Simulation summary

With r²SCAN, we obtain for InGaSe2 [R3m] a volume per atom of 28.2 Å3/atom.
Calculations on RaCeN2 [P63/mmc] with r²SCAN yield a volume per atom of 19.3 Å3/atom.
Calculations on hexagonal Li₂MgSi [P6₃mc, #186] with LDA yield a volume per atom of 16.2 Å3/atom.
Calculations on CsAu4 [P-6m2] with r²SCAN yield a volume per atom of 25.6 Å3/atom.
Calculations on beta-AgI with r2SCAN+rVV10 yield a volume per atom of 34.8 Å3/atom. When it is measured, the volume is 34.03 Å³/atom (diffraction).
With r2SCAN+rVV10, we obtain for monoclinic AsSeI [P2₁/c, #14] a volume per atom of 30.1 Å3/atom. Experiment gives it a volume of 30.09 Å³/atom (diffraction).
With r2SCAN+rVV10, we obtain for trigonal Cs₁₂Sn₂Sb₆O [P-3m1, #164] a volume per atom of 43.0 Å3/atom.
Calculations on tetragonal Cd₂SeBr₂ [I-4m2, #119] with HSE06+D3 yield a volume per atom of 30.4 Å3/atom.
With r²SCAN, we obtain for cubic Li₉NS₃ [Pm-3m, #221] a volume per atom of 12.7 Å3/atom.
Calculations on tetragonal ZrTa [P4/nmm, #129] with PBEsol yield a volume per atom of 19.9 Å3/atom.
Calculations on AcVO4 [I41/amd] with r²SCAN yield a volume per atom of 16.3 Å3/atom.
Calculations on rhombohedral TlSCN [R3m, #160] with r²SCAN yield a volume per atom of 27.5 Å3/atom.
Calculations on orthorhombic Pd₅Al₃ [Pbam, #55] with r²SCAN yield a volume per atom of 14.3 Å3/atom.
Calculations on ScBrO2 [R-3m] with r²SCAN yield a volume per atom of 14.8 Å3/atom.
With r2SCAN+D3, we obtain for monoclinic (HF)₃(NF₃) [P2₁, #4] a volume per atom of 11.7 Å3/atom.
With r2SCAN+rVV10, we obtain for TlPaOCl4 [C2/m] a volume per atom of 26.3 Å3/atom.
Calculations on rhombohedral YIr₂Al [R-3m, #166] with PBEsol yield a volume per atom of 17.0 Å3/atom.
With vdW-DF3-opt2, we obtain for triclinic LiBrO₃·H₂O [P1, #1] a volume per atom of 11.2 Å3/atom.
With r2SCAN+rVV10, we obtain for rhombohedral ZrTi₂S₆ [R-3, #148] a volume per atom of 20.5 Å3/atom.
With r2SCAN+rVV10, we obtain for tetragonal CsRh₂As₂ [I4/mmm, #139] a volume per atom of 23.4 Å3/atom.
With r²SCAN, we obtain for trigonal CuS [P-3m1, #164] a volume per atom of 16.8 Å3/atom. Experiment gives CuS (P63/mmc) a volume of 17.01 Å³/atom (diffraction).
Calculations on LiGa2 [P6/mmm] with PBE yield a volume per atom of 17.4 Å3/atom.
With HSE06, we obtain for orthorhombic CaZn₄Se₄S [Imm2, #44] a volume per atom of 23.9 Å3/atom.
With r²SCAN, we obtain for hexagonal CaGaGe [P6₃/mmc, #194] a volume per atom of 22.1 Å3/atom. When CaGaGe (P63/mmc) is measured, the volume is 22.31 Å³/atom (diffraction).
Calculations on monoclinic Rb₂SiTe₄ [C2/m, #12] with r2SCAN+rVV10 yield a volume per atom of 40.0 Å3/atom.
With r2SCAN+rVV10, we obtain for Th3Sb2Te [I4/mmm] a volume per atom of 31.8 Å3/atom.
With r²SCAN, we obtain for tetragonal ZnGa₂SiN₄ [I-42m, #121] a volume per atom of 10.8 Å3/atom.
Calculations on rhombohedral Zn₃AlAsTe₃ [R3m, #160] with r2SCAN+rVV10 yield a volume per atom of 26.8 Å3/atom.
Calculations on rhombohedral CsSb(PO₄)₂ [R-3, #148] with r²SCAN yield a volume per atom of 15.7 Å3/atom. When CsSb(PO4)2 (P-3) is measured, the volume is 15.50 Å³/atom (293 K, diffraction).
With r²SCAN, we obtain for ThHf [Pnma] a volume per atom of 27.3 Å3/atom.
With vdW-DF-cx, we obtain for orthorhombic YGe₃ [Cmcm, #63] a volume per atom of 20.2 Å3/atom.
With r²SCAN, we obtain for cubic Fe₂VAl [Fm-3m, #225] a volume per atom of 11.3 Å3/atom.